Calculated properties

Formula; Symmetry; Functional; Volume per atom [Å³ per atom]; measured
orthorhombic distrontium germanide; Pnma; r²SCAN+rVV10; 33.1; volume = 33.67 Å³/atom (diffraction)
MgSbZr; I4/mmm; r²SCAN; 23.5; -
AgTe5; Cmcm; r²SCAN+rVV10; 29.4; -
HgMgSe2; I-42d; HSEsol; 27.0; -